Computed values

AM05 predicts that Pd (Fm-3m) has an elastic constant C44 of 76.53 GPa, a Poisson's ratio (Hill average) of 0.378, a longitudinal speed of sound in a polycrystal of 4.734 km/s, a transverse speed of sound in a polycrystal of 2.098 km/s and an elastic Debye temperature of 289.2 K. As measured, it has a C44 of 71.73 GPa (single crystal, 300 K), a Poisson's ratio of 0.394 (fcc, 298 K, annealed), a longitudinal speed of sound of 4.68 km/s, a transverse speed of sound of 1932 m/s (polycrystal, 293 K) and a Debye temperature of 275 K (fcc, calorimetric, approximate).

PET-OMat-S (machine-learned potential) gives Ni3In2PBr (R3m) an elastic constant C44 of 33.63 GPa, a Poisson's ratio (Hill average) of 0.294, a longitudinal speed of sound in a polycrystal of 3.975 km/s, a transverse speed of sound in a polycrystal of 2.148 km/s and an elastic Debye temperature of 276.6 K.